Computed values

LiAlC (space group R-3m); r2SCAN meta-GGA; calculated Kane energy of the transition across the least direct gap 0.00 eV
Li₄Ni₃Ti₂O₉ (space group C2/m); r²SCAN+U (remark: the magnetic order is undecided); net magnetic moment 0.33 μB/atom
Ti₂W₃Ni (space group P4/mmm); r2SCAN meta-GGA; energy above competing phases 44 meV/atom; states at Fermi level 0.62 per eV per atom
LiRaF3 (space group P4/nmm); HSE06 hybrid DFT; net magnetic moment 0.00 μB/atom
Sr₂AuAs (space group Fm-3m); PBEsol, Reuss's bound at 300 K; Reuss bulk modulus at 300 K by PBEsol 45.3 GPa
Lu₄NH₄ (space group R-3m); r²SCAN+rVV10; density 10.16 g/cm³; cohesive energy 4.56 eV/atom; states at Fermi level 0.294 per eV per atom
LiBeAs (space group P4/nmm); r2SCAN meta-GGA; volume 14.4 Å³/atom; vs measured: volume = 14.57 Å³/atom (diffraction)
CaGaF₅ (space group C2/c); r2SCAN meta-GGA; volume 14.0 Å³/atom